Computed values

monoclinic Pt2AuZn6 (#12) by DFT (PBEsol) => DOS near E_F (about ±0.2 eV) 0.252 states/eV per atom, shear modulus (VRH average) 47.34 GPa, isotropic Young's modulus in the Voigt–Reuss–Hill (VRH) scheme 128.4 GPa, ν_VRH 0.356, longitudinal wave speed c_L in a polycrystal 4.083 km s⁻¹, v_t (polycrystal) 1.929 km s⁻¹
cubic HoIn3 (#221) by LDA (VWN) => DOS near E_F (about ±0.2 eV) 4.549 states/eV per atom, mean magnitude of the group velocity on the Fermi surface 0.789 10⁵ m/s, spin polarization around the Fermi energy -89.42 %, highest spin magnetic moment among all atomic sites 3.527 Bohr magnetons; vs observed: ordered moment = 9 μB (for Ho, ground-state magnetic structure)
tetragonal ordered CuS0.5Te0.5 (#122), (110) surface, 3.9 Å thick by BEEF-vdW => DOS near E_F (about ±0.2 eV) 1.143 states/eV per atom
hexagonal HfAgZn (#189), (10-10) surface, 20.1 Å thick by DFT (PBEsol) => DOS near E_F (about ±0.2 eV) 0.675 states/eV per atom
RuPdAs (F-43m), (110) surface, 12.1 Å film by r2SCAN+SOC => DOS near E_F (about ±0.2 eV) 0.641 states/eV per atom
rhombohedral Ba2Pd6AlSb (#166), (11-20) surface, 6.8 Å thick by HISS (remark: doubtful: the cells may differ in a second way, such as a distortion that only some of them made, so their differences needn't come from the stated change) => DOS near E_F (about ±0.2 eV) 0.200 states/eV per atom
ThCr2Si2-type BaRu2As2 (#139), (101) surface, 11.8 Å thick by vdW-DF => DOS near E_F (about ±0.2 eV) 0.621 states/eV per atom
cubic MnRhCoZn (#216) by GAM => DOS near E_F (about ±0.2 eV) 1.083 states/eV per atom, mean magnitude of the group velocity on the Fermi surface 1.990 10⁵ m/s, spin polarization around the Fermi energy -54.50 %, highest spin magnetic moment among all atomic sites 3.464 Bohr magnetons
tetragonal Rh5Al (#123) by DFT (PBEsol) => DOS near E_F (about ±0.2 eV) 1.101 states/eV per atom
Sc4Pd2AuGa (R-3m) by DFT (r2SCAN) => DOS near E_F (about ±0.2 eV) 0.600 states/eV per atom
Cr2AgS4 (C2/m) by DFT-LDA => DOS near E_F (about ±0.2 eV) 0.454 states/eV per atom, spin polarization around the Fermi energy 88.89 %, highest spin magnetic moment among all atomic sites 2.570 Bohr magnetons
orthorhombic HfCoSi (#62), (001) surface, 3.5 Å thick by HISS => DOS near E_F (about ±0.2 eV) 0.500 states/eV per atom
IrAl3 (P63/mmc) by DFT (PBEsol) => DOS near E_F (about ±0.2 eV) 0.238 states/eV per atom
tetragonal Zr4ZnGa (#124), (101) surface, 8.2 Å thick by r2SCAN+SOC => DOS near E_F (about ±0.2 eV) 1.092 states/eV per atom
tetragonal ZrTiZnGa (#119), (100) surface, 8.3 Å thick by DFT (r2SCAN) => DOS near E_F (about ±0.2 eV) 0.992 states/eV per atom
tetragonal CrAl (#129) by DFT-LDA => DOS near E_F (about ±0.2 eV) 0.550 states/eV per atom, mean magnitude of the group velocity on the Fermi surface 3.343 10⁵ m/s